compound & space group & case & theory & remark & result & observed \\
\hline
SiC$_{3}$ & #160 & (11$\bar{2}$0) facet, d$_{slab}$ = 8.5 Å & PBE+D3(BJ) & doubtful: it includes the strain energy of another functional's geometry & surface energy per unit area 2.52 J/m2 & - \\
Pd & Fm-3m & neutral Pd vacancy, 27-atom cell, from the pure elements & SevenNet-0 (machine-learned potential) & - & E$_{f}$ 0.95 eV & Pd (Fm-3m): vacancy formation energy 1.85 eV (by positron annihilation) \\
InGaBi$_{2}$ & #166 & - & DFT-PBE & - & formation energy 0.09 eV/atom & - \\
NiZnAs2Te2 & Pmn21 & (100) surface, 4.3 Å film & DFT-PBEsol & - & valence band maximum below the vacuum level 4.93 eV & - \\
C$_{2}$Si & #156 & (11$\bar{2}$0) facet, d$_{slab}$ = 5.9 Å & PW91 & - & theoretical band gap E$_{g}$ 0.39 eV & - \\
CoNiSi$_{2}$ & #4 & (0 0 1) facet, d$_{slab}$ = 4.5 Å & optB86b-vdW & - & DOS near E$_{F}$ (about ±0.2 eV) 0.560 states/eV per atom & - \\
LaY$_{3}$Se$_{4}$ & #221 & strontium dopant on a lanthanum site, sublattice concentration 1/4 & DFT-r2SCAN & - & length of lattice vector a 5.862 Å; mean dopant–neighbour distance over the 6 closest atoms 2.916 Å; volume change per atom 0.258 % & - \\
WMoGeSi3 & Amm2 & (010) surface, 4.6 Å film & DFT (LDA) & - & DOS near E$_{F}$ (about ±0.2 eV) 0.656 states/eV per atom & - \\
Co & Fm-3m & (110) surface, 5.0 Å film & DFT-PBE & - & workfunction 4.38 eV & Co (fcc, Fm-3m): work function 5 eV \\
HfZrO4 & P21/c & (001) surface, 8.0 Å film & DFT (LDA) & - & theoretical band gap E$_{g}$ 3.31 eV & - \\
Ce$_{3}$HfO$_{8}$ & #221 & - & DFT-PBEsol & - & ρ 8.082 g/cm3; mean nearest-neighbour (NN) spacing 2.248 Å; length of lattice vector a 5.305 Å; mean interatomic distance between cerium and its 8 nearest neighbouring atoms 2.323 Å; mean interatomic distance between hafnium and its 8 nearest neighbouring atoms 2.224 Å & - \\
Si$_{3}$CSn$_{2}$ & #156 & neutral native silicon interstitial, 24-atom simulation cell & LAK & - & DOS near E$_{F}$ (about ±0.4 eV) 0.187 states/eV per atom & - \\
PtCuAl3 & P3m1 & neutral Pt interstitial, 30-atom cell, from the pure elements & DFT (LDA) & doubtful: it includes the strain energy of another functional's geometry & E$_{f}$ -1.82 eV & - \\
CuPt-ordered InGaSb$_{2}$ & #160 & - & DFT-r2SCAN & - & formation energy -0.21 eV/atom & - \\
zinc-blende GaSb & F-43m & neutral Sb-on-Ga antisite, 32-atom cell, Sb-rich & DFT-r2SCAN & doubtful: it includes the strain energy of another functional's geometry & E$_{f}$ 1.22 eV & - \\
ZrTiSi$_{4}$ & #22 & (1 1 0) facet, d$_{slab}$ = 4.2 Å & DFT-PBE & doubtful & DOS near E$_{F}$ (about ±0.2 eV) 0.413 states/eV per atom & - \\
K$_{4}$ZnAs$_{2}$ & #166 & - & rev-vdW-DF2 & - & V/N 36.4 Å^3/atom & volume 36.67 Å³/atom (293 K, diffraction) \\
Hg$_{2}$Zn$_{3}$S$_{4}$Se & #44 & (0 1 0) facet, d$_{slab}$ = 5.9 Å & SCAN & - & EA 4.16 eV & - \\
Nb$_{2}$S$_{3}$Se & #156 & tantalum dopant on a niobium site (site 4 of 4), with 8.33% tantalum & PBE+D3(BJ) & doubtful & DOS near E$_{F}$ (about ±0.4 eV) 0.682 states/eV per atom & - \\
MnNiCl$_{2}$I$_{2}$ & #8 & two-dimensional structure, 1L nanosheet & PET-OMat-S (machine-learned potential) & doubtful: it includes the strain energy of another functional's geometry & formation energy -0.69 eV/atom & - \\
WMoSe4 & - & sheet & HSE03 & - & theoretical band gap E$_{g}$ 1.88 eV & - \\
MnP-type PdGe & Pnma & Si substituting for Ge, 25% Si & DFT-r2SCAN & - & DOS near E$_{F}$ (about ±0.4 eV) 0.276 states/eV per atom & - \\
CoAg & #166 & (11$\bar{2}$0) facet, d$_{slab}$ = 8.0 Å & DFT-PBEsol & - & mean nearest-neighbour (NN) spacing 2.477 Å; slab thickness between the outermost nuclei 6.959 Å; separation of the closest pair of atoms 2.281 Å & - \\
Heusler MnNi$_{2}$Sb & - & (1 1 0) facet, d$_{slab}$ = 6.3 Å & DFT-PBE & doubtful: it includes the strain energy of another functional's geometry & surface energy per unit area 0.93 J/m2 & - \\